- BiCl3He (space group R3c, #161): r2SCAN+rVV10 theoretical direct band gap 2.99 eV
- AsRhSe (space group P213, #198): DFT-HSE06 theoretical direct band gap 1.97 eV
- CCa2F2N2 (space group P21/m, #11): PBE0 theoretical direct band gap 6.60 eV, crystallographic density D_x 2.61 g/cm3
- Br2F2Ta (space group Cmmm, #65): r2SCAN+rVV10 theoretical direct band gap 0.94 eV
- NaNbO2 (space group P63/mmc, #194): DFT-HSE06 theoretical direct band gap 2.39 eV
- ClF6NO2 (space group Cm, #8): DFT-HSE06 theoretical direct band gap 5.35 eV
- Ca7F12 (space group P-1): DFT-HSE06 theoretical direct band gap 1.04 eV
- Rb2MgSnO4 (space group P2/m): DFT-HSE06 theoretical direct band gap 4.24 eV
- K3GaBr4 (space group Pm-3m): DFT-HSE06 theoretical direct band gap 3.22 eV
- AsP4Sc (space group P21/m, #11): DFT-HSE06 theoretical direct band gap 1.04 eV, crystallographic density D_x 3.53 g/cm3
- BiBrF2 (space group P21/m, #11): DFT-HSE06 theoretical direct band gap 3.17 eV
- La2Si6O15 (space group P63/m): DFT-HSE06 theoretical direct band gap 7.02 eV
- Ge2N3Na (space group Cmc21, #36): DFT-HSE06 theoretical direct band gap 4.13 eV
- MgSe4Y2 (space group P2/m, #10): DFT-HSE06 theoretical direct band gap 1.88 eV
- Pb3TeI3Cl (space group P-3m1): DFT-HSE06 theoretical direct band gap 1.82 eV
- As2RaSr (space group P-6m2, #187): DFT-HSE06 theoretical direct band gap 1.04 eV
- BiKOSe (space group P4/nmm, #129): DFT-HSE06 theoretical direct band gap 1.31 eV, crystallographic density D_x 5.76 g/cm3, decomposition energy (negative if stable) 114 meV atom⁻¹
- K2CaSnTe4 (space group I-42m): DFT-HSE06 theoretical direct band gap 1.75 eV, theoretical band gap in the presence of spin-orbit coupling 1.64 eV
- AcAgTe2 (space group P-421m, #113): DFT-HSE06 theoretical direct band gap 1.82 eV
- Ba(OH)Cl (space group P63mc): DFT-r2SCAN theoretical direct band gap 5.54 eV
- Ag3CsNa2Sb2 (space group R-3m, #166): DFT-HSE06 theoretical direct band gap 0.96 eV
- Mo2Se6W (space group P-6m2, #187): DFT-HSE06 theoretical direct band gap 1.69 eV
- MgGeSb2I4 (space group P3m1): HSE06+D3 theoretical direct band gap 1.35 eV, crystallographic density D_x 5.36 g/cm3, decomposition energy (negative if stable) 48 meV atom⁻¹
- Al2GaN3 (space group Cmc21, #36): DFT-HSE06 theoretical direct band gap 4.80 eV, crystallographic density D_x 4.29 g/cm3, decomposition energy (negative if stable) 1 meV atom⁻¹; vs experiment: Al2GaN3 (alloy, P63mc): band gap 4.87 eV (film, optical transmittance and reflectance)
- Cs2TlBiH2 (space group Imm2): DFT-r2SCAN theoretical direct band gap 0.83 eV
- BeFHO (space group Pmn21, #31): DFT-HSE06 theoretical direct band gap 8.51 eV
- MnNiO6Tl2 (space group P21/m, #11): r2SCAN+U theoretical direct band gap 0.93 eV, theoretical band gap in the presence of spin-orbit coupling 0.75 eV
- AsBaRb (space group P63/mmc, #194): DFT-HSE06 theoretical direct band gap 1.37 eV
- HgLi2Se4Sn (space group I-42m, #121): DFT-HSE06 theoretical direct band gap 1.77 eV, crystallographic density D_x 5.14 g/cm3, decomposition energy (negative if stable) -17 meV atom⁻¹; vs experiment: HgLi2Se4Sn (Pmn21): band gap 1.93 eV (single crystal), density 5.219 g/cm³ (single crystal, calculated from X-ray cell)
- Be3BrNa4P3 (space group P-6m2, #187): r2SCAN+rVV10 theoretical direct band gap 1.20 eV
- BO2Rb (space group Fd-3m, #227): DFT-r2SCAN theoretical direct band gap 7.31 eV
- Au2P2Th (space group P-3m1, #164): DFT-HSE06 theoretical direct band gap 1.06 eV